DFT results

CdHg2STe2 (Imm2), (100)-oriented surface, 11.2 Å thick film
functional: HSE06
ionization energy: 5.51 eV

NbCoGe (F-43m), (110)-oriented surface, 18.0 Å thick film
functional: SevenNet-0 (machine-learned potential)
surface energy: 1.55 J/m²

Ba2AgAuAs2 (P-6m2), (11-20) surface, 6.8 Å film
functional: PBEsol
calculated band gap: 0.00 eV

La2NiAl4Ge2 (I4/mmm)
functional: PBEsol
remark: without LO-TO splitting
highest zone-center phonon: 395 cm⁻¹

TaV2N3 (R32)
functional: HSE06
density of states within about 0.4 eV of the Fermi level: 0.053 states/eV per atom
shear modulus (Hill average): 272.1 GPa
Young's modulus (Hill average): 655.7 GPa
highest zone-centre vibration of the computed cell: 698.9 cm⁻¹
energy of mixing from TaN and VN in the P-6m2 structure: 23.74 meV/atom
Poisson's ratio (Hill average): 0.205

Ag2Zn3Ga2 (C2/m), (001) surface, 13.0 Å film
functional: r²SCAN
density of states within about 0.2 eV of the Fermi level: 0.246 states/eV per atom

Zr8Se3S (Imm2)
functional: r²SCAN
remark: doubtful: the average over energy may be far from the value at the Fermi level itself, and can even change the other way
density of states within about 0.4 eV of the Fermi level: 0.555 states/eV per atom

Cd5STe4 (R3m), (11-20)-oriented surface, 6.8 Å thick film
functional: r²SCAN
electron affinity: 3.73 eV

M'-YTaO4 (P2/c), Mo substituting for Ta, 1 in 4
functional: HSE06
remark: doubtful
calculated widest gap near the Fermi level: 2.074 eV
experiment: undoped YTaO4 (P2/c): band gap 5.1 eV (powder, absorption edge and luminescence excitation)

Ti4AlSiC2 (P-6m2), tantalum-for-titanium substitution (TaTi) (site 1 of 2), on 1 of 16 sublattice sites
functional: PBEsol
density of states within about 0.4 eV of the Fermi level: 0.390 states/eV per atom

TiSi4C5 (Cm), P substituting for C (site 3 of 5), 6.67% P
functional: HSE06
calculated widest gap near the Fermi level: 1.946 eV
calculated gap between filled and empty levels: 0.000 eV

dicopper trioxide (Fdd2), (010)-oriented surface, 5.9 Å thick film
functional: r2SCAN+D3(BJ)
electron affinity: 6.75 eV

LaB2C6 (P6/mmm)
functional: HSE12
calculated band gap: 0.00 eV

Sr2Bi2O2Te3 (C2/m), (010) surface, 8.5 Å film
functional: r2SCAN+D4
electron affinity: 3.22 eV

MgLaPt4Al2 (R-3m), (11-20)-oriented surface, 6.4 Å thick film
functional: r2SCAN+rVV10
calculated band gap: 0.00 eV

YAuGa6 (P4/mmm)
functional: HSE06
density of states within about 0.4 eV of the Fermi level: 0.212 states/eV per atom

Fe3Co3Ni2 (Fmmm)
functional: PBEsol
volume: 10.7 Å³ per atom

HfTi3Ga2 (Pmc21), (110)-oriented surface, 9.5 Å thick film
functional: HSE06
remark: doubtful: it includes the strain energy of another functional's geometry
surface energy: 2.11 J/m²

Mo4S7Te (P3m1), rhenium-for-molybdenum substitution (ReMo) (site 4 of 4), on 1 of 12 sublattice sites
functional: r2SCAN+rVV10
substitution energy: 1.37 eV

Nb3W5 (Im-3m), neutral vacancy on the tungsten sublattice (VW) (next to 8 W), supercell of 32 atoms
functional: r²SCAN
density of states within about 0.4 eV of the Fermi level: 0.662 states/eV per atom

SnPtS3Se (Cm)
functional: r2SCAN+D3(BJ)
lattice constant a: 13.20 Å
lattice constant b: 3.647 Å
lattice constant c: 12.54 Å

TaPd2 (Immm), cadmium-for-tantalum substitution (CdTa), on 1 of 9 sublattice sites
functional: HISS
density of states within about 0.4 eV of the Fermi level: 0.419 states/eV per atom

Nb2MnSi2 (P4/mbm), (100)-oriented surface, 6.3 Å thick film
functional: PBEsol
remark: not the ground state
surface energy: 2.86 J/m²

Ca3In2As4 (C2/m)
functional: HSE06
mean distance from Ca to its 5 nearest neighbours: 3.019 Å

La2Sb (Pnma)
functional: PBEsol
remark: doubtful: it relaxed to a cell whose proportions differ from the given one's by over 8%
calculated band gap: 0.00 eV
experiment: La2Sb (I4/mmm): band gap 0 eV (a metal, no gap)

Sc5Co4Pd (P4/mmm), (110)-oriented surface, 4.3 Å thick film
functional: MACE-MPA-0 (machine-learned potential)
surface energy: 1.29 J/m²

calcium metaniobate (C2/m)
functional: r²SCAN
remark: doubtful: the cells may differ in a second way, such as a distortion that only some of them made, so their differences needn't come from the stated change
mean distance from Nb to its 5 nearest neighbours: 1.973 Å

Au2Al, (110) slab, thickness ~8 Å, Ga replacing the outermost Al atoms
functional: HSEsol
remark: doubtful
density of states within about 0.2 eV of the Fermi level: 0.304 states/eV per atom

ScCu4P2, (11-20) slab, approximately 8 Å thick, indexed in the ordered unit cell, with Au on the outermost Cu sites
functional: HSE06
density of states within about 0.2 eV of the Fermi level: 0.131 states/eV per atom

InGa5Te3Se3, neutral Se vacancy (site 1 of 3) in a sheet, 36-atom cell
functional: LDA
remark: doubtful
ionization energy: 5.16 eV

MgPdGa (Pnma), (100)-oriented surface, 8.7 Å thick film
functional: r²SCAN
surface energy: 1.16 J/m²

Ga2Al2P3As (P1), neutral arsenic-on-phosphorus antisite defect (AsP) (site 5 of 6), supercell of 32 atoms
functional: HSE06
calculated widest gap near the Fermi level: 2.046 eV
calculated gap between filled and empty levels: 2.046 eV